| Crystal | Symmetry | Case | experimental value | Functional | Remark | Result |
|---|---|---|---|---|---|---|
| Heusler AlRu2Nb | - | - | - | RPA@r²SCAN | - | formation enthalpy -0.7 eV per atom |
| SnCoCl5F | No. 1 | external pressure of 2 GPa | - | HSE06 hybrid DFT | - | max. atomic spin moment ms 2.683 Bohr magnetons |
| PtRh2Sc | No. 123 | - | - | r²SCAN+rVV10 | - | DOS within ~0.2 eV of EF 0.767 states/eV per atom; Fermi velocity averaged over the Fermi surface 4.820 10⁵ m/s |
| MgZrRu4 | F-43m | +3% biaxial strain in the (001) plane, other dimensions held | - | HSE06 hybrid DFT | - | DOS within ~0.2 eV of EF 0.664 states/eV per atom; strain energy per atom 36.82 meV/atom; direction-averaged in-plane stress σip (positive for tension) 11.68 GPa |
| ordered Mg0.5Zn0.5O | No. 129 | external pressure of 8 GPa | - | WC | - | average volume per atom 9 Å³/atom |
| manganous oxide | No. 36 | ε_biax = -3% in the (001) plane | unstrained MnO (Fm-3m): ordered moment 5 μB (for Mn, neutron diffraction) | HSE06 hybrid DFT | - | maximum zone-centre vibrational frequency of the computational cell 534.5 1/cm; max. atomic spin moment ms 4.179 Bohr magnetons; strain energy per atom 11.06 meV/atom; direction-averaged in-plane stress σip (positive for tension) -4.548 GPa |
| GaMn | No. 63 | [100]–[010] shear strain: +2.4% | - | r2SCAN meta-GGA | - | magnetic moment per atom 1.7 μB/atom |
| Hf3ZrS8 | P2/m | - | - | GGA-PBEsol | without LO-TO splitting | highest-frequency Γ mode without LO–TO splitting 415 1/cm |
| Ti2Ge | No. 139 | - | - | PBEsol+SOC | doubtful: it includes the strain energy of another functional's geometry | formation enthalpy -0.5 eV per atom |
| Ir3Ru | No. 221 | - | - | r²SCAN+SOC | - | average volume per atom 14 Å³/atom |
| HfTaGe | Ima2 | - | - | r2SCAN meta-GGA | - | average volume per atom 18 Å³/atom |
| CuGePTe | R3m | - | - | GGA-PBEsol | - | minimum optical phonon frequency ω_min at the Γ point (imaginary modes negative) 50.43 1/cm |
| Ir2LaSiAs | No. 107 | - | - | GGA-PBEsol | - | resistivity ρ at 300 K 26 μΩ·cm |
| Pd5Mo | No. 189 | - | - | EAM (force field) | - | G_VRH 37.79 GPa; Hill-averaged Young's modulus 105.3 GPa; elastic modulus C11 218.6 GPa; elastic modulus C12 148.5 GPa; elastic modulus C13 115.6 GPa; elastic modulus C33 279.1 GPa |
| CaYRh2 | Fm-3m | - | - | rMS-RPBEl | - | average volume per atom 20 Å³/atom |
| InPd5P | No. 123 | - | - | vdW-DF2 | - | average volume per atom 18 Å³/atom |
| GaCoOsTi | No. 216 | - | - | DFT-LDA | - | formation enthalpy -0.5 eV per atom |
| Zn5Mg2Te7 | No. 160 | - | - | PET-OMat-S (machine-learned potential) | - | average volume per atom 31 Å³/atom |
| silicon(IV) selenide | No. 122 | - | - | MVS | - | theoretical lowest direct bandgap 3.296 eV |
| α-germanium(II) telluride | No. 160 | [11-20]–[1-100] shear strain: +3.6% | - | r2SCAN meta-GGA | - | strain energy per atom 4.093 meV/atom; τ_shear 1.292 GPa |
| BeTe | P42/mnm | +2% uniaxial strain along [110], other dimensions held | BeTe (F-43m): highest zone-centre phonon 461 cm⁻¹ (film, Raman scattering) | r²SCAN+D4 | without LO-TO splitting | highest-frequency Γ mode without LO–TO splitting 501 1/cm |
| BaH4O2BrCl | No. 8 | - | - | HSE06 hybrid DFT | - | formation enthalpy -1.6 eV per atom |
| HfSnO3 | No. 160 | initial symmetry R3c | - | GGA-PBEsol | - | average volume per atom 14 Å³/atom |
| tetragonal calcium wolframate | - | - | volume 13.03 Å³/atom (diffraction) | HISS | - | average volume per atom 13 Å³/atom |